Benchmark for LiHgPO4 (P-421m)

Volume. Calculations give 12.25 Å³/atom with r²SCAN, 12.17 Å³/atom with r2SCANh and 12.06 Å³/atom with r2SCAN+rVV10. Experiment gives 12.14 Å³/atom (293 K, diffraction).